First-principles data

PBEsol run on V2Ag2C [R-3m] (remark: doubtful) finished: electron-phonon interaction constant lambda = 0.474
PBEsol run on monoclinic MoP2 [C2/m, no. 12] finished: average volume per atom = 14.3 Å³ per atom
r²SCAN run on orthorhombic LaTaO4 [Cmc21, no. 36], +1% strain applied along the [010] axis finished: lowest q = 0 optical phonon frequency ν_opt (minus sign if imaginary) = 54.91 cm^-1, average electronic part of the relative permittivity = 4.682, orientationally averaged refractive index in the long-wavelength limit = 2.164 [expt.: unstrained LaTaO4 (monoclinic P21/c): electronic permittivity 4.63 (ceramic, 300 K, infrared reflectivity fit)]
HSE06 run on rhombohedral Zn2SeS [R3m, no. 160] (remark: doubtful: the cell may not be fully relaxed) finished: theoretical electronic band gap = 0.69 eV
PBEsol run on TeOBr2 [Pca21] finished: theoretical electronic band gap = 1.86 eV
r²SCAN run on rhombohedral LaCoH6 [R-3m, no. 166] finished: theoretical electronic band gap = 2.12 eV
PBEsol run on trigonal Cd3MgS2Te2 [P3m1, no. 156], at 6 gigapascals (remark: doubtful: the gap is so narrow that the bands may be crossed or inverted) finished: theoretical direct gap E_g,dir = 0.110 eV
LDA run on WC-type HfS finished: average volume per atom = 16.3 Å³ per atom
LDA run on tetragonal MgZrRh [P4/nmm, no. 129] finished: enthalpy of formation = -0.54 eV per atom
PBEsol run on Ba3SrO8 [Imm2] finished: average volume per atom = 19.4 Å³ per atom
LAK run on cubic Ag2Sb [Fm-3m, no. 225] finished: average volume per atom = 25.6 Å³ per atom
r²SCAN run on BaAuSi [P63/mmc] finished: product of resistivity and electron mean free path along the c direction = 64.04 10⁻¹⁶ Ω m²